Benchmark for LiAg2Al (Fm-3m)

### Volume
| source | value | notes |
|---|---|---|
| DFT (PBE) | 15.94 Å³/atom | calculated |
| r2SCAN meta-GGA | 15.52 Å³/atom | calculated |
| r²SCAN+D3(BJ) | 15.03 Å³/atom | calculated |
| DFT-LDA | 14.66 Å³/atom | calculated |
| HSE06 hybrid DFT | 15.8 Å³/atom | calculated |
| PBE+D3(BJ) | 15.01 Å³/atom | calculated |
| WC | 15.43 Å³/atom | calculated |
| MACE-MPA-0 (machine-learned potential) | 15.9 Å³/atom | calculated |
| PET-OMat-S (machine-learned potential) | 15.91 Å³/atom | calculated |
| r²SCAN+SOC | 15.5 Å³/atom | calculated |
| PBE+D3 | 15.18 Å³/atom | calculated |
| PET-MAD-S 1.6 (machine-learned potential) | 15.57 Å³/atom | calculated |
| DFT (PBEsol) | 15.17 Å³/atom | calculated |
| optB88-vdW | 15.82 Å³/atom | calculated |
| experiment | 15.74 Å³/atom | diffraction |

### Lattice constant a
| source | value | notes |
|---|---|---|
| r2SCAN meta-GGA | 6.275 Å | calculated |
| DFT (PBEsol) | 6.238 Å | calculated |
| experiment | 6.316 Å | diffraction |